Simulation summary

Calculations on BaPtSi (111) [P2₁3] (terminated by a half layer of Ba over Si) with r²SCAN yield a work function φ of 3.14 eV. With r²SCAN, we obtain for the (111) surface of tolovkite (IrSbS) [P213] (ending in 3 S over Sb) a work function φ of 5.43 eV. Calculations on hexagonal Laves phase ReBe₂ (101̄0) (terminated by 2 Be over 2 Be and Re₂Be) with r²SCAN yield a work function φ of 4.85 eV. Calculations on SnMoO₄ (101) [I4₁md] (terminated by O over MoO₂, O and Mo) with r²SCAN yield a work function φ of 4.44 eV. With r²SCAN, we obtain for the (001) surface of Y3Zn3Al2 [Cmcm] (ending in Y over Al) a work function φ of 3.13 eV. Experimentally, MoTe2 (2H, P63/mmc) has a work function of 4.8 eV ((001) face, 300 K, photoelectron spectroscopy). With r2SCAN+rVV10, we obtain for Td-molybdenum(IV) telluride (001) (terminated by Te over Te and Mo) a work function φ of 4.76 eV. With r²SCAN, we obtain for UPtGa₅ (001) [P4/mmm] (terminated by UGa over 2 Ga) a work function φ of 2.93 eV. Calculations on Y₄PtGa₃ (011) [Imm2] (terminated by Y over Pt) with r²SCAN yield a work function φ of 2.79 eV. With r²SCAN, we obtain for Nb₃MoO₈ (100) [Cm] (terminated by O over NbO) a work function φ of 3.96 eV. With r²SCAN, we obtain for SrNi₂Sb₂ (101) [I4/mmm] (terminated by a half layer of Sr over Ni) a work function φ of 2.65 eV. With r²SCAN, we obtain for CoRu (001) [Pmma] (terminated by Co over Ru) a work function φ of 4.84 eV. With r²SCAN, we obtain for Y₅Ga₃ (010) [C2/m] (terminated by Y₂Ga₂ over 2 Y) a work function φ of 3.35 eV. Calculations on ordered Zr₀.₁₂₅Ti₀.₈₇₅N (100) [Fm3̄m] (terminated by ZrTi₃N₄ over Ti₄N₄) with r²SCAN yield a work function φ of 2.45 eV. Calculations on LaGa₂ (0001) [P6/mmm] (terminated by La over 2 Ga) with r²SCAN yield a work function φ of 3.28 eV. With r²SCAN, we obtain for L21 Co₂CrAl (111) (terminated by a half layer of Co over Al) a work function φ of 3.88 eV. Calculations on Sc₉Ga₃O₂ (101̄1) [P3̄m1] (terminated by Sc₆O₂ over Sc₃Ga₃) with r²SCAN yield a work function φ of 3.40 eV.